Simulation summary

formula; space group; system; functional; remark; result; measured
HfZrCN; #160; bismuth-on-zirconium substitution (Bi_Zr), 25% Bi; PBE; -; "a 3.320 Å; unit-cell parameter c 16.30 Å; average distance from the impurity site to the 6 nearest atoms 2.467 Å; ΔV_atom/V_atom 4.651 %"; -
Al2GaNP2 (11-20) surface; #156; 3.6 Å film; PBE+D4; doubtful: it includes the strain energy of another functional's geometry; surface energy σ 0.68 J m-2; -
r-boron nitride; -; 2D sheet, 2 layers; r2SCAN; doubtful; valence band maximum below the vacuum level 6.09 eV; -
MgCdSSe; P3m1; -; r2SCAN; -; volume 25.8 Å³/atom; -
In6TeS5; -; 2D sheet; RPBE; doubtful; electron affinity χ 4.04 eV; -
Li4H8O4IBr2Cl; #6; -; r2SCAN; doubtful: it includes the strain energy of another functional's geometry; formation energy from the elements -1.38 eV atom⁻¹; -
MoNbS2Se2; #156; neutral niobium-on-molybdenum antisite (Nb_Mo), 24-atom cell, from the pure elements; PET-OMat-S (machine-learned potential); doubtful: it includes the strain energy of another functional's geometry; formation enthalpy -0.54 eV; -
Zn4TeSSe2; #6; -; LDA; -; volume 21.9 Å³/atom; -
FeCoNi; P2/m; -; SevenNet-l3i5 (machine-learned potential); -; formation energy from the elements -0.04 eV atom⁻¹; -
Ta3Te2S4; -; 2D sheet; PBEsol; -; "average nearest-neighbor distance 2.517 Å; geometric thickness (center to center of the outermost atoms) 3.883 Å; a 5.905 Å; b lattice parameter 10.24 Å; mean S–neighbor distance (3 nearest neighbors) 2.453 Å; mean Te–neighbor distance (3 nearest neighbors) 2.791 Å"; -
tetragonal hafnium oxide (100) surface; -; 5.4 Å film; r2SCAN; -; electron affinity χ 1.94 eV; HfO2 (phase not stated): electron affinity 2.5 eV
ordered In0.5Ga0.5N (11-20) surface; #156; 6.7 Å film; LDA; doubtful: it includes the strain energy of another functional's geometry; surface energy σ 1.54 J m-2; -
zinc-blende BP; F-43m; (110) surface, 9.6 Å film; PBE+D3(BJ); doubtful: it includes the strain energy of another functional's geometry; surface energy σ 2.45 J m-2; -
ordered In0.5Al0.5P (11-20) surface; #156; 14.0 Å film; HSE06@PBE; -; calculated E_g 1.97 eV; In0.5Al0.5P (zincblende random alloy, F-43m): smallest direct gap 2.6 eV (film, low-temperature optical absorption)
CaZnBiF; P4/nmm; neutral H interstitial, 32-atom cell, from the pure elements; r2SCAN; -; formation enthalpy 0.76 eV; -
GeSiO4; Cmmm; (100) surface, 15.3 Å film; r2SCAN; -; valence band maximum below the vacuum level 8.33 eV; -
CaZn2Si2; Imm2; neutral Si vacancy (4-fold site), 25-atom cell; optB88-vdW; -; N(E) within ~0.4 eV of E_F 0.288 states/eV per atom; -
strontium titanate; #99; neutral vacancy on the oxygen sublattice (V_O) (4-fold site), 40-atom cell, from the pure elements; MACE-MPA-0 (machine-learned potential); -; formation enthalpy 4.69 eV; -
monoclinic gallium oxide (100) surface; -; 17.9 Å film; PBEsol+D3(BJ); -; calculated lowest direct bandgap 2.135 eV; bulk Ga2O3 (β, monoclinic, C2/m): smallest direct gap 4.76 eV
LiCu2F5 (001) surface; #63; 4.9 Å film; revPBE; doubtful: it includes the strain energy of another functional's geometry; surface energy σ 0.58 J m-2; -
geversite (platinum diantimonide); -; neutral antimony-on-platinum antisite (Sb_Pt), 24-atom cell; r2SCAN+rVV10; -; N(E) within ~0.4 eV of E_F 0.243 states/eV per atom; -
Ga4TeSeS2; -; 2D sheet; r2SCAN; -; calculated E_g 1.84 eV; -
CaCd3C4O12; #2; -; PBE; -; calculated E_g 2.89 eV; -
Ta3Nb3P2N4; #1; -; PET-OMat-S (machine-learned potential); -; volume 12.8 Å³/atom; -